Simulation summary

r2SCAN+D3(BJ) gives orthorhombic Na₂LiBrI₂ [Cmcm] a theoretical band-gap energy of 4.57 eV.
MS2 predicts that orthorhombic KInP$_2$S$_6$ [Imm2, orthorhombic] has a theoretical band-gap energy of 1.72 eV.
PBEsol+SOC gives hexagonal strontium gold germanide (SrAuGe) [P$\bar{6}$m2, hexagonal] a theoretical band-gap energy of 0.00 eV.
DFT-HSE06 gives orthorhombic magnesium tin oxide (MgSn$_3$O$_4$) [Pmm2, orthorhombic] a theoretical band-gap energy of 0.86 eV.
HSE12 predicts that orthorhombic W$_6$B$_3$C [Amm2, orthorhombic] has a theoretical band-gap energy of 0.00 eV.
PBEsol+D3 predicts that tetragonal MgCdPbZnSe$_4$ [I$\bar{4}$, tetragonal] (+1% uniaxial strain along [110]) has a theoretical band-gap energy of 1.17 eV.
DFT (LDA) gives A15 V$_3$Pt (+0.8% biaxial strain in the (001) plane) a theoretical band-gap energy of 0.00 eV. When unstrained V3Pt (Pm-3n) is measured, the band gap is 0 eV (a metal, no gap).
OFR2 gives FeCo [Amm2] a theoretical band-gap energy of 0.00 eV. Measurements on FeCo (phase not stated) find a band gap of 0 eV (metallic, no gap).
MN15 predicts that orthorhombic ordered AlAs$_{0.8}$Sb$_{0.2}$ [Imm2, orthorhombic] (on the lattice of Ga5As4Sb) has a theoretical band-gap energy of 2.82 eV.
DFT (LDA) predicts that Ca2Ta2O7 [Fd-3m] has a theoretical band-gap energy of 2.38 eV.
DD-r2SCANH predicts that monoclinic CsRbOsO$_2$F$_4$ [Cm, monoclinic] has a theoretical band-gap energy of 5.72 eV.
optPBE-vdW gives B6O [R-3m] (at 6 GPa) a theoretical band-gap energy of 2.09 eV.
HSEsol+SOC gives trigonal ordered In$_{0.25}$Ga$_{0.75}$P$_{0.75}$Sb$_{0.25}$ [P3m1, trigonal] (-0.8% biaxial strain in the (11-20) plane) (remark: doubtful: so small a gap may close between the k-points) a theoretical band-gap energy of 0.10 eV.
HISS gives α-selenium dioxide (-1% biaxial strain in the (001) plane) a theoretical band-gap energy of 5.83 eV.
DFT-HSE06 gives AgF3 [P6322] a theoretical band-gap energy of 0.00 eV.
DSH gives tetragonal BaO2 [I4/mmm] (+4.5% shear strain between [001] and [110]) (remark: doubtful: differences from other cells or methods may come from unequal k-meshes, smearings or other settings) a theoretical band-gap energy of 5.46 eV.
DFT-r2SCAN gives InAlPAs [Pmc21] a theoretical band-gap energy of 1.63 eV.
PBEsol+DMFT predicts that orthorhombic calcium cadmium copper oxide (CaCdCu$_4$O$_6$) [Pmm2, orthorhombic] (-3% biaxial strain in the (100) plane) has a theoretical band-gap energy of 2.00 eV.
DFT-PBEsol predicts that tetragonal strontium magnesium tin silicide (SrMg$_2$SnSi) [I4mm, tetragonal] has a theoretical band-gap energy of 0.00 eV.
rVV10 predicts that In2CF2 [P-3m1] has a theoretical band-gap energy of 0.00 eV.
DFT-HSE06 gives orthorhombic Cs$_2$HgClBr$_3$ [Immm, orthorhombic] (+1% biaxial strain in the (100) plane, other dimensions held) a theoretical band-gap energy of 2.21 eV.
DD-RSH-CAM gives tetragonal ordered NaLiS$_{0.5}$Se$_{0.5}$ [P4mm, tetragonal] a theoretical band-gap energy of 4.51 eV.
DFT-HSE06 gives tetragonal NaLiTeO$_4$ [I$\bar{4}$, tetragonal] (+2.4% uniaxial strain along [110], other dimensions held) a theoretical band-gap energy of 4.80 eV.
AM05 gives hexagonal cadmium sulfide (+2% uniaxial strain along [0001], other dimensions held) a theoretical band-gap energy of 1.10 eV. Measurements on unstrained CdS (P63mc) find a band gap of 2.4 eV (bulk).